DFT results

## Cr8Sc7BiTe8O48 in P-1
r2SCAN+U results
rigidity modulus: 91 GPa
Young modulus: 233 GPa

## Rh20Ca7B14 in Fmmm
DFT (r2SCAN) results
rigidity modulus: 104 GPa
Young modulus: 265 GPa

## ScMg6LiO8 in P4/mmm
DFT (r2SCAN) results
rigidity modulus: 129 GPa
Young modulus: 306 GPa

## HfBaN2 in P4/nmm
r2SCAN+rVV10 results
rigidity modulus: 45 GPa
Young modulus: 120 GPa

## TaScN2 in P63/mmc
DFT (r2SCAN) results
rigidity modulus: 211 GPa
Young modulus: 511 GPa

## CsAsSe3 in P21
r2SCAN+rVV10 results
rigidity modulus: 9 GPa
Young modulus: 23 GPa

## nickel phosphorus triselenide in C2/m
r2SCAN+rVV10 results
rigidity modulus: 22 GPa
Young modulus: 55 GPa

## In4Cu3Sr8N5 in Immm
r2SCAN+rVV10 results
rigidity modulus: 30 GPa
Young modulus: 77 GPa

## W2CuGdO8 in P-1
r2SCAN+U results
rigidity modulus: 42 GPa
Young modulus: 112 GPa

## CuMgHo in P-62m
DFT (r2SCAN) results
rigidity modulus: 23 GPa
Young modulus: 61.8 GPa

## ScKTe2 in R-3m
r2SCAN+rVV10 results
rigidity modulus: 22 GPa
Young modulus: 55 GPa

## Ga4CuCo3 in Pmmm
DFT (r2SCAN) results
rigidity modulus: 69 GPa
Young modulus: 182 GPa

## AlMg8 in C2/m
r2SCAN+rVV10 results
rigidity modulus: 18 GPa
Young modulus: 48 GPa

## Y4Ge3 in I-43d
DFT (PBEsol) results
rigidity modulus: 46 GPa
Young modulus: 114 GPa

## FeTi5Sb2 in I4/mcm
DFT (r2SCAN) results
rigidity modulus: 61 GPa
Young modulus: 158 GPa

## ε-NbN in P63/mmc
DFT (r2SCAN) results
rigidity modulus: 76 GPa
measured: NbN (hexagonal epsilon-NbN, P63/mmc): shear modulus 200.5 GPa (ceramic, 300 K, ultrasonic interferometry)

## ordered Ni2CuGe0.5Si0.5 in P4/mmm
DFT (r2SCAN) results
rigidity modulus: 82 GPa
Young modulus: 217 GPa

## Zr5Mg2O12 in P1
DFT (r2SCAN) results
rigidity modulus: 83 GPa
Young modulus: 217 GPa

## Zr5Ge4 in P63/mcm
DFT (r2SCAN) results
rigidity modulus: 86 GPa
Young modulus: 210 GPa

## ReHf5Ba24O36 in P-3
DFT (r2SCAN) results
rigidity modulus: 40 GPa
Young modulus: 103 GPa

## gadolinium oxynitrate in Aem2
r2SCAN+rVV10 results
rigidity modulus: 33 GPa
Young modulus: 81 GPa

## Sc5Li3S8 in R-3m
r2SCAN+rVV10 results
rigidity modulus: 55 GPa
Young modulus: 133 GPa

## calcium iridate in Cmcm
DFT (r2SCAN) results
rigidity modulus: 82 GPa
Young modulus: 214 GPa

## cubic lanthanum gallium oxide
DFT (r2SCAN) results
rigidity modulus: 116 GPa
Young modulus: 291 GPa